Calculated properties

At the r²SCAN+rVV10 level, hexagonal intermetallic LaHg₂ (No. 191) shows a ρ_calc of 11.58 g/cm³, an E_hull (compound itself excluded from the hull) of -29 meV atom⁻¹, a crystal binding energy relative to isolated atoms of 2.52 eV/atom and a density of states at the Fermi level of 0.64 per eV per atom.
At the r²SCAN+rVV10 level, the (110) face of cubic intermetallic Fe₂IrGa (No. 216) shows a work function Φ of 4.87 eV.
Measurements on KCrF3 (I4/mcm) find a volume of 14.69 Å³/atom (diffraction). According to r²SCAN+U, tetragonal perovskite potassium chromium trifluoride has a V/N of 14.7 Å³ per atom.
At the r²SCAN+rVV10 level, rhombohedral germanium monoselenide (No. 160) shows a magnetic moment of 0.00 μB/atom.
According to r2SCAN, monoclinic Th₂Fe₂Ge₂N (No. 12) has an E_form of -0.73 eV/atom.
According to HSE06, as a correction to r²SCAN, the (001) face of tetragonal tristrontium aluminate (Sr₃Al₂O₆) (No. 139) has an E_vac − E_C (HSE06) of 0.74 eV and an IP (HSE06, most stable facet) of 4.42 eV.
According to r²SCAN+rVV10, the (110) face of zinc-blende magnesium telluride (atoms: as cut) has a semilocal ionization energy of 5.27 eV and a depth of the conduction band minimum below the vacuum level in semilocal DFT of 2.18 eV.
At the r²SCAN+rVV10 level, hexagonal intermetallic NaMgBi (No. 189) shows an E_form of -0.45 eV/atom.
According to r2SCAN, orthorhombic stannic oxide (SnO₂) (No. 60) has a magnetic moment of 0.00 μB/atom.
At the HSE06, as a correction to r²SCAN+rVV10 level, the (112̄0) face of rhombohedral zinc indium tin oxide (ZnIn₂SnO₆) (No. 146) (remark: from the mean of two faces 0.4 eV apart; about 0.8 eV less on a face of like energy; a learned potential puts a cut that couldn't be used 0.25 J/m² lower) shows an ionization energy I from DFT-HSE06 of 8.35 eV and a depth of the HSE06 conduction band edge below the vacuum level at the most stable surface of 5.34 eV.
According to the study of adsorption in HSE06+D4 (starting from r²SCAN's structures), the (111) surface of β-MoB (Cmcm) has a ΔE_ads of H (HSE06-D4) of -0.44 eV.
At the r2SCAN level, rhombohedral yttrium nickel aluminum germanide (YNiAl₄Ge₂) (No. 166) shows a ρ_calc of 4.51 g/cm³, an E_hull (compound itself excluded from the hull) of -54 meV atom⁻¹, a crystal binding energy relative to isolated atoms of 4.42 eV/atom and a density of states at the Fermi level of 0.15 per eV per atom.
According to r²SCAN+rVV10, GaTeBr (Pnnm) has a bulk elastic modulus of 21 GPa.
At the HSE06 level, spinel Y₂MgTe₄ shows a theoretical band gap E_g of 1.30 eV.
According to r2SCAN, a neutral Zn monovacancy (V_Zn) in tetragonal copper zinc indium selenide (CuZn₂InSe₄) (No. 121) has a total magnetic moment change ΔM upon vacancy formation of 0.00 μB.
At the a learned potential, on slabs that it relaxed and DFT didn't level, Y4TiN4 (I4/m) (face: (0 0 1)) shows an area-weighted surface energy of the Wulff shape (MLIP-relaxed slabs, no DFT relaxation) of 1.41 J/m^2, a relative area of the predominant {hkl} family on the equilibrium crystal shape (ECS), from MLIP-optimized slabs without DFT reoptimization of 55 %, a flatness of the equilibrium crystal shape from slabs relaxed with a machine-learning potential rather than DFT of 1.02, an equilibrium morphology elongation (slabs optimised with an ML potential, not with DFT) of 1, an equilibrium morphology sphericity (slabs optimised by ML potential, not by DFT) of 0.88 and a proportion of the equilibrium habit covered by {001} faces, based on MLP-relaxed slabs without DFT re-relaxation of 19.8 %.
At the r2SCAN level, rhombohedral strontium yttrium oxide (SrY₂O) (No. 166) shows a maximum atomic magnetic moment μ_max of 0.12 μB, a magnetization of 0.00 T and an absolute DOS spin polarization at E_F of 0.00 %.
At the r2SCAN level, SrRh3Ga2 (P6/mmm) shows a V/N of 17.6 Å³ per atom.
According to r²SCAN+U with 0.5 eV on Fe, the (011) face of marinite Li₂Fe(SO₄)₂ (on: cation, u: Fe 0.5) has an O adsorption energy at a metal or metalloid cation site of 2.34 eV.
As measured, La3Al (Pm-3m) has a density of 5.576 g/cm³ (cubic, X-ray density). According to r2SCAN, La3Al (Pm-3m) has a ρ_calc of 5.95 g/cm³, an E_hull (compound itself excluded from the hull) of 39 meV atom⁻¹, a crystal binding energy relative to isolated atoms of 4.07 eV/atom and a density of states at the Fermi level of 1.45 per eV per atom.
According to r²SCANh, trigonal Hf₈Sn(CN₂)₃N₁₀ (No. 164) has a theoretical band gap E_g of 2.61 eV.
When PbLa2Se4 (I-43d) is measured, the band gap is 1.26 eV (p-type). At the G0W0 with spin-orbit coupling level, PbLa2Se4 (I-42d) shows a theoretical band gap E_g of 2.23 eV.
According to r2SCAN, AgBe4Cd3Sn8P16 (I-4) has an elastic shear modulus of 35 GPa and a Young's modulus of elasticity of 91 GPa.
According to HSE06, triclinic Cu₂InAlSe₃S (No. 1) has a theoretical minimum vertical gap between the valence and conduction bands of 1.63 eV, a theoretical band gap with SOC of 1.59 eV, a ρ_calc of 4.96 g/cm³ and an E_hull (compound itself excluded from the hull) of 23 meV atom⁻¹.
According to HSE06, a neutral O vacancy in Li2ZrTeO6 (R3) (O-rich) has a defect formation enthalpy ΔH_f of 2.93 eV.
At the RPA on RPBE's orbitals, for r²SCAN's lowest face level, Hf2Au (I4/mmm) shows a surface formation energy calculated within the random-phase approximation (RPA) of 1.87 J/m^2.
At the r2SCAN level, Cu3Te2 (P4mm) shows a ρ_calc of 7.55 g/cm³, an E_hull (compound itself excluded from the hull) of 39 meV atom⁻¹, a crystal binding energy relative to isolated atoms of 3.29 eV/atom and a density of states at the Fermi level of 0.37 per eV per atom.
At the r²SCAN+U level, monoclinic lithium manganese(III) oxide (No. 12) shows a magnetic moment of 0.00 μB/atom.
According to HSE06, MgBeSn2P4 (I-4) has a theoretical minimum vertical gap between the valence and conduction bands of 1.95 eV.
According to r²SCAN+rVV10, the (010) surface of K4SnSe4 (Pnma) has a surface energy of 0.34 J/m^2.
At the r2SCAN level, orthorhombic zinc tin nitride (ZnSnN₂) (No. 26) shows an E_form of -0.09 eV/atom.
At the the RPA on formation and cohesion (on r²SCAN's orbitals) level, hexagonal intermetallic Ti₆AlSn (No. 187) (remark: from hcp Ti and white Sn) shows a formation energy in the random phase approximation of -0.32 eV/atom.